First-principles data

DFT (r2SCAN) gives hexagonal delafossite YCuO2 an a of 3.531 Å, a unit-cell parameter c of 11.37 Å, a density ρ of 4.991 g/cm3, an average distance from each atom to its closest neighbor of 1.933 Å, a shortest Y nearest-neighbour distance of 2.282 Å and a distance from Y to its farthest first-shell neighbor of 2.282 Å. Measurements on it find a = 3.522, c = 11.42 Å (powder). LC-ωPBE gives Ge6SSeTe4 [P3m1] (-1% biaxial strain in the (0001) plane) a calculated min. direct gap of 3.823 eV. optB86b-vdW gives monoclinic KRbBi2S4 [C2] an electron effective mass of 0.51 mₑ. DFT (LDA) predicts that Rb2MoH4Br2 [I4/mmm] has a magnetization M of 0.2 μB per atom.